{"formula": "Ti17Si7", "sg": "I422", "xc": "r2SCAN", "density [g/cm³]": 4.44, "energy above competing phases [meV/atom]": 55, "cohesive energy [eV/atom]": 5.25, "states at Fermi level [per eV per atom]": 0.67}
{"formula": "NaTh2(AsO4)3", "sg": "Cc", "xc": "r2SCAN", "formation energy [eV/atom]": -2.4}
{"formula": "Y9RhTe8", "sg": "R-3", "xc": "r²SCAN+rVV10", "shear modulus [GPa]": 34, "Young's modulus [GPa]": 84}
{"formula": "CaSiN2", "sg": "Pca2_1", "xc": "HSE06", "volume [Å³/atom]": 12, "observed": "CaSiN2 (Pbca): volume 12.11 Å³/atom (150 K, diffraction)"}